First-principles data

LDA (VWN) predicts that Ag<sub>3</sub>AuSe<sub>2</sub> (space group R32) (constrained to the Ag<sub>3</sub>AuS<sub>2</sub> lattice) has a theoretical smallest direct gap of 1.152 eV. As measured, unstrained Ag3AuSe2 (I4132) has a band gap of 0.9 eV (powder, diffuse reflectance).